Computed values

| Compound | Symmetry | Theory | Volume [Å³ per atom] | observed |
|---|---|---|---|---|
| C22H32S4 | P-1 | rVV10 | 8.8 | volume 9.39 Å³/atom (293 K, diffraction) |